Simulation summary

1. Zn$_2$CuIr (I4/mmm, tetragonal), 193Ir Mössbauer spectrum: r²SCAN quadrupole splitting (Ir) 1.73 mm/s, field gradient Vzz (Ir) 11.2 ×10²¹ V/m², field gradient's asymmetry (Ir) 0.00
2. La2FeRuSi2 (P-4m2): r²SCAN mean field temperature 112 K, Curie Weiss temperature -154 K, magnon bandwidth 87 meV, fastest magnon speed 42 km/s
3. VCrMg$_6$O$_8$ (P4/mmm, tetragonal): r²SCAN spin wave stiffness 487 meV Å², exchange stiffness 1.3 pJ/m
4. Sn$_2$FeY$_6$ (P$\bar{6}$2m, hexagonal), 119Sn Mössbauer spectrum: r²SCAN field gradient Vzz (Sn) 2.52 ×10²¹ V/m²
5. Pt$_6$IrRh$_2$ (P$\bar{1}$, triclinic): r2SCAN + spin-orbit coupling magnetic anisotropy constant 0.28 MJ/m³, magnetic anisotropy energy 0.078 meV per magnetic atom
6. BaTa–amorphous SiO$_2$ interface: r²SCAN (remark: a learned potential made the glass; the effective work function missed its lab check) unrelaxed work of separation 2.096 J/m²
7. Zr5Co2Au (I4/mcm): r²SCAN field gradient Vzz (Au) 4.20 ×10²¹ V/m², field gradient's asymmetry (Au) 0.00
8. PdIr$_2$Rh (R$\bar{3}$m, rhombohedral): r²SCAN field gradient Vzz (Ir) 4.64 ×10²¹ V/m², field gradient's asymmetry (Ir) 0.00, quadrupole coupling size (Ir) 91.6 MHz, highest NQR line (Ir) 45.8 MHz
9. rhombohedral lanthanum aluminium oxide (R$\bar{3}$c, rhombohedral), N incorporated on the O sublattice next to Sr incorporated on the La sublattice: HSE06 (remark: the host may rearrange around N_O–Sr_La(+1)) metastable transition level above valence band (+1/0) 1.58 eV, metastable transition level below conduction band (+1/0) 3.88 eV
10. monoclinic Cu2GeS3 (Cc), Mn on Cu's site, site 4a at 0.0 0.25 0.5, in the growth that favours it most: r2SCAN with HSE06 band edges (remark: further charges may be stable) formation energy with Fermi level at valence band top (charge +1) -0.01 eV
11. Fr$_2$N$_2$Br (C2/m, monoclinic): r2SCAN+rVV10 theoretical band gap 0.25 eV
12. SrBaTe$_4$ (P4/nbm, tetragonal): r2SCAN + spin-orbit coupling (remark: The undoped crystal's own electrons and holes change the coefficient by 10 μV/K or more up to 10¹⁸ per cm³ at 600 K and up to 10¹⁹ at 900 K, and the second set's often at heavier doping and lower temperature too. Those values hang on the gap, and on giving electrons and holes the same relaxation time. r2SCAN usually makes a gap too narrow. HSE06 gives these bands a gap of 0.94 eV) undoped Seebeck coefficient (300 K) -15 μV/K
13. VNp$_2$Li$_2$S$_6$ (C2/m, monoclinic): r2SCAN shifted to the HSE06 gap onset of direct absorption at 10 per μm 1.92 eV
14. Cs3K2IrO6 (C2/m): r²SCAN quadrupole coupling size (Ir) 213 MHz, highest NQR line (Ir) 110 MHz
15. AuAgHf$_4$ (P4/mmm, tetragonal): r²SCAN field gradient Vzz (Au) -22.7 ×10²¹ V/m², field gradient's asymmetry (Au) 0.00, quadrupole coupling size (Au) 300 MHz, highest NQR line (Au) 150 MHz
16. HgCN2 (P21/c): r2SCAN+rVV10 field gradient Vzz (Hg) -59.2 ×10²¹ V/m², field gradient's asymmetry (Hg) 0.12, quadrupole coupling size (Hg) 554 MHz, highest NQR line (Hg) 277 MHz, field gradient Vzz (C) -4.00 ×10²¹ V/m², field gradient's asymmetry (C) 0.09
17. IrLiFr$_3$O$_4$ (C2/c, monoclinic): r²SCAN quadrupole coupling size (Ir) 1007 MHz, highest NQR line (Ir) 505 MHz
18. PtPd$_5$Sb$_2$ (Pbam, orthorhombic): r²SCAN field gradient Vzz (Pt) -20.9 ×10²¹ V/m², field gradient's asymmetry (Pt) 0.06
19. barium metagermanate (BaGeO$_3$) (P2$_1$2$_1$2$_1$, orthorhombic): r²SCAN mean linear thermal expansion (1000 K) 14.7 ppm/K
20. BiMn$_2$O$_6$P (Pnma, orthorhombic), temperature: 300 K: r2SCAN+U four phonon percent of heat carrying phonons scattering 13, tunnelling percent of conductivity 25
21. AuPt$_4$Sr$_2$Sb$_3$ (P$\bar{4}$m2, tetragonal): r²SCAN quadrupole coupling size (Au) 124 MHz, highest NQR line (Au) 62.0 MHz
22. NbO$_5$As (P4/n, tetragonal), As-on-Nb antisite, at the chemical potential limit most favorable to the defect: r2SCAN with HSE06 band edges (remark: further charges may be stable) formation energy with Fermi level in mid gap 1.39 eV
23. PtYGe$_2$ (Immm, orthorhombic): r2SCAN + spin-orbit coupling (remark: The undoped crystal's own electrons and holes change the coefficient by 10 μV/K or more up to 10²¹ per cm³ at 300 K, up to 10²¹ at 600 K and up to 10²¹ at 900 K, and the second set's often at heavier doping and lower temperature too. Those values hang on the overlap, and on giving electrons and holes the same relaxation time. HSE06 gives these bands no gap) undoped Seebeck coefficient (c, 300 K) -8 μV/K
24. WIn$_6$O$_{12}$ (R$\bar{3}$, rhombohedral), Eu incorporated on the In sublattice, at the chemical potential limit most favorable to the defect: r2SCAN with HSE06 band edges formation energy with Fermi level at valence band top (charge +1) -0.32 eV, formation energy with Fermi level at valence band top (charge 0) 0.80 eV
25. Al$_{14}$Ca$_{11}$O$_{32}$ (C2, monoclinic), holes: HSE06 + spin-orbit coupling (remark: The holes are so heavy that they may hop rather than move in bands, which the calculation assumes) highest power factor over relaxation time (900 K) 0.20 ×10¹⁰ W/(m K² s)
26. Ag8SnSe6 (Pmn21), on the r2SCAN structure: G0W0@r2SCAN (remark: it relaxed far from the starting structure) theoretical least direct gap 0.90 eV [lab value: band gap 0.83 eV (optical absorption edge)]
27. Gd$_{0.75}$Y$_{0.25}$TaO$_4$ (C2/c, monoclinic), random alloy: r²SCAN mixing energy 0.5 meV/atom, interaction parameter 0.017 eV per shared site, net spin moment 0.00 μB/atom
28. ZrNbMn2 (P4/mmm): r2SCAN + spin-orbit coupling orbital moments (spins along c, Zr) -0.030 μB, orbital moments (spins along a, Zr) -0.020 μB
29. BiSbTeSe$_2$ (R3m, rhombohedral): PBE0 lattice constant a 4.173 Å, lattice constant c 31.225 Å [lab value: a = 4.16, c = 29.41 Å (powder XRD of crushed crystals)]
30. FeCo3Pt4 (Pmma): r2SCAN + spin-orbit coupling orbital moments (spins along c, Fe) 0.073 μB, orbital moments (spins along a, Fe) 0.078 μB
31. 6H-carborundum: r²SCAN (remark: signs depend on the cell's orientation) electrons' part of the Pockels coefficient (r33) 0.95 pm/V
32. FePd12Pt3 (P4/mmm): r2SCAN + spin-orbit coupling magnetic anisotropy constant -0.41 MJ/m³, magnetic anisotropy energy -0.61 meV per magnetic atom